DFT results

## trigonal SnPb3 [P3m1]
WC results
volume: 40.3 Å³/atom

## tetragonal Hf7ZrC8 [P4/mmm], neutral N at an interstitial site, 32-atom supercell
GGA-PBE results
density of states within about 0.4 eV of the Fermi level: 0.206 states/eV per atom

## BiSb3SeTe5 [Cm], neutral Bi-on-Sb antisite (site 3 of 3), 30-atom cell
WC results
calculated gap between filled and empty levels: 0.128 eV

## marcasite-type ruthenium diantimonide
revTPSS results
remark: doubtful: it includes the strain energy of another functional's geometry
energy of formation: -0.28 eV/atom
experiment: formation enthalpy -50.4 kJ/mol (give or take 0.016, by direct synthesis calorimetry)